DFT results

TaSTe (P-6m2, No. 187) was studied in PBE+D3(BJ), where its enthalpy of formation equals -0.72 eV/atom.
InAlTe3 (P6_3/mmc, No. 194) was studied in revPBE+D3(BJ), where its enthalpy of formation equals -0.12 eV/atom.
Within revPBE, PdIn (R-3m, No. 166) (remark: doubtful: it includes the strain energy of another functional's geometry) is found to have an enthalpy of formation of -0.33 eV/atom. When PdIn (Pm-3m) is measured, the formation enthalpy is -122.8 kJ/mol (powder, 320 K, liquid-tin solution calorimetry).
Co6SnGeSi (P-6, No. 174) was studied in MACE-MPA-0 (machine-learned potential), where its enthalpy of formation equals -0.07 eV/atom.